PBEsol+DMFT at 600 K, paramagnetic predicts that BiMnO3 (#62) (double counting: following, bands: pbesol, kelvin: 600) has a PM-state E_gap (DMFT) of 0.0 eV, a max. long-lived local moment mz (DMFT, PM phase) of 3.89 μ_B and a max. local √⟨m_z²⟩ (DMFT) of 4.01 μ_B. As measured, BiMnO3 (monoclinic distorted perovskite, C2/c) has a band gap of 0.9 eV (powder, soft X-ray emission and absorption).
r2SCAN gives DyCr2Si2C (P4/mmm) a cell volume per atom of 13.8 Å³ per atom.
r2SCAN predicts that B2 RhZn has a G-modulus of 84 GPa and an E-modulus of 221 GPa.
r2SCAN predicts that Ni3Zn (#139) has a magnetic moment per atom of 0.39 μB/atom.
r2SCAN+rVV10 gives Ag3ZrTe4 (P-43m) a density of 6.07 g/cm3, an energy above the lowest-energy combination of other phases of 95 meV per atom, a cohesive energy of 3.54 eV/atom and a N(EF) of 1.00 per eV per atom.
r2SCAN gives Ag2GaBSe4 (#82) a bulk modulus B of 66 GPa.
G0W0 with the Bethe-Salpeter equation (from r2SCAN) gives CaBeO2 (#122) a calculated optical band gap (G0W0-BSE) of 7.17 eV, a lowest direct excitonic transition energy from G₀W₀ and the Bethe–Salpeter equation of 7.17 eV and a lowest singlet exciton binding energy based on G0W0 quasiparticle energies of 0.545 eV.
r2SCAN predicts that Sr2Al2O5 (#46) has a ΔEf of -3.21 eV/atom.
HSE06 gives Ba(BrO3)2 (#15) a calculated Eg of 5.86 eV.
r2SCAN gives Co3ZnGa2 (#191) (remark: the magnetic order is undecided) a maximum local magnetic moment of 1.56 μ_B, a Js of 0.00 T, an unsigned degree of spin polarisation at EF of 0.00 % and a min(E_non-FM) − EFM of -4 meV per magnetic atom.
r2SCAN predicts that HfFe4Al8 (#139) has a magnetic moment per atom of 0.48 μB/atom.
the RPA on the volume (on r2SCAN's orbitals) gives LaP3O9·3H2O (#174) an equilibrium volume V0 within the random phase approximation (RPA) of 10.91 Å³ per atom. When it is measured, the volume is 10.91 Å³/atom (298 K, diffraction).
HSE06 predicts that Mg2OsH4 (Cmcm) has a calculated Eg of 2.29 eV.
r2SCAN gives TbIrIn5 (#123) a bulk modulus B of 84 GPa.
HSE06 gives Cs2AgNbS4 (#70) a calculated minimum direct energy gap of 3.27 eV.
PBEsol predicts that a (111)-oriented Ti2ZnIn surface (#123) has a surface energy σ of 1.65 J/m^2.
r2SCAN gives MgIrF6 (#148) a G-modulus of 29 GPa and an E-modulus of 66 GPa.
DD-r2SCANH with spin-orbit coupling gives cubic GaAs a calculated Eg of 1.26 eV. As measured, it has a band gap of 1.43 eV (zincblende).
r2SCAN predicts that rock salt SnSe (#225) has a calculated Eg of 0.00 eV. As measured, SnSe (Pnma) has a band gap of 0.9 eV (indirect).
r2SCAN gives CoTeO4 (P21/c) a maximum local magnetic moment of 2.57 μ_B, a Js of 0.00 T and a min(E_non-FM) − EFM of -23 meV per magnetic atom.
r2SCAN+U+rVV10 predicts that Sr2Cu2O5 (#33) has a ΔEf of -1.79 eV/atom.
r2SCAN+U predicts that Mg4VO5 (#166) has a bulk modulus B of 170 GPa.
r2SCAN+rVV10 predicts that Nb3MoRu (#63) has a cell volume per atom of 16.4 Å³ per atom.
r2SCAN+U gives Ba3Mn2O8 (#166) a density of 5.33 g/cm3 and an energy above the lowest-energy combination of other phases of 0 meV per atom. When it is measured, the density is 5.25 g/cm³.